At the PBE+U level, VTiP4O14 in P1 shows a net magnetization of 0.05 μ_B/atom. At the GGA-PBEsol level, α-Co in P63/mmc shows a net magnetization of 1.56 μ_B/atom. Experiment gives it a saturation moment per atom of 1.72 μB (single crystal, Magnetization curves down to 2.4 K). At the GGA-PBE level, a (11-20) film of CoCu (about 7 Å thick) shows a net magnetization of 0.81 μ_B/atom. According to GGA-PBEsol, a (010)-oriented surface of TaVO4 in Cmmm (13.3 Å thick film) has a net magnetization of 0.33 μ_B/atom. At the GGA-PBEsol level, IrCo3 in P-6m2 shows a net magnetization of 1.22 μ_B/atom. According to GGA-PBEsol, BiMn2SbSe4I2 in Cm has a net magnetization of 1.00 μ_B/atom. At the revPBE level, a (110)-oriented surface of B2 MnNi (8.1 Å thick film) shows a net magnetization of 2.17 μ_B/atom. According to rev-vdW-DF2, a free-standing 2D crystal of VHfTe4 in P2/m (1 ML) has a net magnetization of 0.24 μ_B/atom. According to GGA-PBEsol, L10 GaMn has a net magnetization of 1.26 μ_B/atom. At the AM05 level, L12 Fe3Ni in Pm-3m shows a net magnetization of 1.81 μ_B/atom. According to GGA-PBEsol, InNi2Re in Fm-3m has a net magnetization of 0.38 μ_B/atom. According to GGA-PBEsol, Cu2Co in I4/mmm has a net magnetization of 0.53 μ_B/atom. At the PW91 level, Mo2Fe in P-3m1 shows a net magnetization of 0.85 μ_B/atom. According to GGA-PBEsol, a (001) film of Fe (about 10 Å thick) has a net magnetization of 2.54 μ_B/atom. At the GGA-PBE level, a (11-20)-oriented surface of CrAuO2 in R-3m (9.1 Å thick film) shows a net magnetization of 0.75 μ_B/atom. At the GGA-PBEsol level, a (111)-oriented surface of Cu3Au-type Pt3Mn (9.1 Å thick film) shows a net magnetization of 1.11 μ_B/atom. At the rSCAN level, Fe3Co3LiSiGe3 in R3m shows a net magnetization of 0.72 μ_B/atom. According to r²SCAN, RuTiCa2Ba2O8 in Amm2 has a net magnetization of 0.14 μ_B/atom. According to GGA-PBEsol, a (110)-oriented surface of Ni2Pt in I4/mmm (9.3 Å thick film) has a net magnetization of 0.56 μ_B/atom. At the DFT-LDA level, a free-standing 2D crystal of PtMnSe2S2 shows a net magnetization of 0.50 μ_B/atom. At the GGA-PBEsol level, a (100)-oriented surface of VO2(R) (13.7 Å thick film) shows a net magnetization of 0.34 μ_B/atom. At the GGA-PBEsol level, the (110) surface of CoPd2Ni in Pmmm (8.5 Å film) shows a net magnetization of 0.87 μ_B/atom. According to GGA-PBEsol, VTi2Zr2N5 in Imm2 has a net magnetization of 0.04 μ_B/atom. According to revPBE, Sn2Mn6YGe4 in P-6m2 has a net magnetization of 0.94 μ_B/atom. At the GGA-PBE level, Co3NbTa2Ge2Si in Amm2 shows a net magnetization of 0.15 μ_B/atom. At the DFT-LDA level, LaTi2BiO6 in Pmm2 shows a net magnetization of 0.00 μ_B/atom. According to GGA-PBEsol, a (110)-oriented surface of CoMoTa2 in Fm-3m (8.8 Å thick film) has a net magnetization of 0.10 μ_B/atom. According to GGA-PBE, a (001)-oriented surface of Co4Fe in C2/m (5.3 Å thick film) has a net magnetization of 1.91 μ_B/atom. According to r²SCAN, B2 TiCo has a net magnetization of 0.45 μ_B/atom. According to DFT-LDA, the (11-20) surface of hexagonal FeTe in P63/mmc (6.0 Å film) has a net magnetization of 0.80 μ_B/atom. According to GGA-PBEsol, a (110)-oriented surface of CuMnAl2 in P4/mmm (5.9 Å thick film) has a net magnetization of 0.68 μ_B/atom. At the GGA-PBEsol level, a (101)-oriented surface of L10 FeNi in P4/mmm (10.3 Å thick film) shows a net magnetization of 1.68 μ_B/atom.